DFT-PBE run on wurtzite AlP, (10-10) surface plane, 10.1 Å film finished: ionization potential = 5.70 eV
rVV10 run on SnSi3 [R3m], (11-20) surface, 10.2 Å film, hydrogen-capped finished: ionization potential = 4.77 eV
DFT-PBE run on CdMnTe2 [P-3m1], (11-20) surface, 8.5 Å film finished: ionization potential = 5.05 eV
PBE+D3(BJ) run on zinc-blende GaP [F-43m], (110) surface, 7.7 Å film finished: ionization potential = 5.37 eV [experimental value: ionisation energy = 5.95 eV ((110) face)]
vdW-DF2 run on Sc2AlN3 [Immm], (001) surface, 9.2 Å film finished: ionization potential = 3.41 eV
DFT (LDA) run on ordered Sc0.5Al0.5N [No. 156], (11-20) surface plane, 10.0 Å film finished: ionization potential = 4.54 eV
HSE06@PBE run on Ga3P2As [I-4m2], (100) surface, 5.8 Å film finished: ionization potential = 5.60 eV
DFT-PBE run on SnO2 (tin oxide) [No. 154], (0001) surface plane, 8.5 Å film finished: ionization potential = 7.49 eV [experimental value: SnO2 (rutile, P42/mnm): ionisation energy = 8.5 eV]
DFT-PBEsol run on Li2VO2F [No. 12], (110) surface plane, 7.9 Å film finished: ionization potential = 3.14 eV
DFT-PBE run on Pb3SSeTe [No. 156], (11-20) surface plane, 6.5 Å film finished: ionization potential = 4.47 eV
DFT-HSE06 run on Sc2SnO5 (scandium tin oxide), slab model of the (001) surface, about 10 Å thick (on the ordered crystal's own axes) finished: ionization potential = 6.45 eV
r²SCAN+rVV10 run on thortveitite-type Mg2As2O7, (110) surface plane, 5.1 Å film finished: ionization potential = 8.05 eV
DFT-PBEsol run on Hg2STe [P3m1], (11-20) surface, 4.4 Å film finished: ionization potential = 5.37 eV
DFT-PBEsol run on In2NP [No. 160], (11-20) surface plane, 7.6 Å film finished: ionization potential = 5.17 eV
DFT-r2SCAN run on Si [No. 12], (100) surface plane, 10.4 Å film, hydrogen-capped finished: ionization potential = 5.02 eV
DFT (LDA) run on Bi5SbTe2Se7, sheet finished: ionization potential = 5.84 eV
PBE+D3(BJ) run on A-type Lu2O3, (0001) surface plane, 5.7 Å film finished: ionization potential = 6.48 eV
r²SCAN+D3(BJ) run on beta-Ga2O3 [C2/m], (001) surface, 16.9 Å film finished: ionization potential = 7.06 eV
DFT-PBEsol run on ZnSe (zinc selenide), slab model of the (110) surface, about 12 Å thick, with S for the outermost Se finished: ionization potential = 5.71 eV
DFT (LDA) run on cubic Rb2SnBr6, (111) surface plane, 12.7 Å film finished: ionization potential = 6.58 eV
HSEsol run on In2Ga2AlP5 [R3m], (11-20) surface, 7.9 Å film finished: ionization potential = 5.85 eV
DFT-PBE run on K2TiF6 [P-3m1], (10-10) surface, 5.0 Å film finished: ionization potential = 7.16 eV
r²SCAN+D4 run on MgO (magnesium oxide) [No. 136], (100) surface plane, 5.6 Å film finished: ionization potential = 6.05 eV [experimental value: MgO (rock-salt, Fm-3m): ionisation energy = 6.7 eV ((100) face)]
DFT-PBEsol run on ferroelectric orthorhombic HfO2, (100) surface plane, 10.4 Å film finished: ionization potential = 7.20 eV
DFT-PBE run on B2AlN3 [I-4m2], (100) surface, 5.4 Å film finished: ionization potential = 5.73 eV
PBE0@PBE run on ordered Mg0.2Zn0.8S [No. 82], (100) surface plane, 12.8 Å film finished: ionization potential = 7.21 eV
DFT-PBEsol run on ordered Mg0.2Hg0.8Te [No. 119], (100) surface plane, 9.2 Å film finished: ionization potential = 5.04 eV
HSE06@PBE run on ordered In0.75Ga0.25Se [No. 11], 2D slab, 2 layers finished: ionization potential = 6.01 eV
DFT-PBEsol run on LiBiO3 (lithium bismuth oxide) [No. 167], (11-20) surface plane, 5.4 Å film finished: ionization potential = 7.01 eV
DFT (LDA) run on H4MgMnO4, 2D slab (remark: not the ground state) finished: ionization potential = 1.39 eV
DFT-PBEsol run on w-BN, (11-20) surface plane, 12.7 Å film finished: ionization potential = 6.72 eV
AM05 run on ordered Ga0.5Al0.5As0.5Sb0.5 [No. 160], (11-20) surface plane, 8.5 Å film finished: ionization potential = 4.77 eV